Simulation summary

Ru2Al9 [P21/c] by PBE (remark: without LO-TO splitting) → highest optical phonon frequency at Γ 428 1/cm
ordered Sn₀.₅Si₀.₅O₂ [C2], +2% strain applied along the [100] axis by PET-OMat-S (machine-learned potential) → V/N 19 Å³/atom
ZrSSe, 2D sheet by LDA (remark: doubtful) → ionisation energy 5.9 eV
ordered BaZr₀.₅Ti₀.₅O₃ [P4/mmm], -1% strain applied along the [110] axis by rigid-ion Morse (force field) → elastic strain energy 1.082 meV per atom, uniaxial normal stress (compression negative) -2.512 GPa
PtTiTe₄ [P2/m], at p = 6 GPa by PBEsol → average DOS within approximately ±0.2 eV of the Fermi level 0.585 states/eV per atom, largest local magnetic moment (spin contribution) 0.000 Bohr magnetons
ordered Hf₀.₅Zr₀.₂₅Ti₀.₂₅O₂ [Pmm2] by PW91 → theoretical band-gap energy 2.4 eV
alpha-quartz germania [P3₂21], at p = 4.5 GPa by GW (G₀W₀@PBE) → theoretical lowest direct band-gap energy E_dir 5.994 eV; vs measured: GeO2 (hexagonal, quartz type, P3121) at ambient pressure: band gap 6.6 eV
SiO2 [P6422], +1.5% biaxial strain in the (0001) plane by non-SCC DFTB (tight binding) → V/N 13 Å³/atom; vs measured: unstrained SiO2 (P6222): volume 13.23 Å³/atom (diffraction)